[PET-OMAD-S (machine-learned potential)] tetragonal LaPd2Sb2 (P4/nmm): volume = 22 Å³ per atom
[optB88-vdW] orthorhombic CTe2Ti2 (Fmmm): volume = 23 Å³ per atom
[Tersoff (force field)] tetragonal CSi4 (I-4m2) (remark: doubtful: it relaxed to a cell whose proportions differ from the given one's by over 8%): volume = 15 Å³ per atom
[DFT-PBE] Si5GeN8 (I-4): volume = 10 Å³ per atom
[DFT-PBEsol] tetragonal AlKTe2 (I4/mcm): volume = 31 Å³ per atom
[DFT (LDA)] CdNiTiTe4 (R3m): volume = 24 Å³ per atom
[DFT (LDA)] hexagonal BrCl2ISr2 (P-6m2): volume = 41 Å³ per atom
[MACE-MPA-0 (machine-learned potential)] rhombohedral GeTe: volume = 29 Å³ per atom [observed: GeTe (Fm-3m): volume = 26.81 Å³/atom (diffraction)]
[DFT-PBE] ilmenite-type NaNbO3 (R-3): volume = 13 Å³ per atom [observed: volume = 12.83 Å³/atom (diffraction)]
[PET-MAD-S 1.6 (machine-learned potential)] rhombohedral C8Ge3Si4Sn (R3m): volume = 12 Å³ per atom
[DFT (r2SCAN)] Al6As2PSb3 (P31m): volume = 26 Å³ per atom
[SevenNet-l3i5 (machine-learned potential)] monoclinic CO6SiTi (P2): volume = 14 Å³ per atom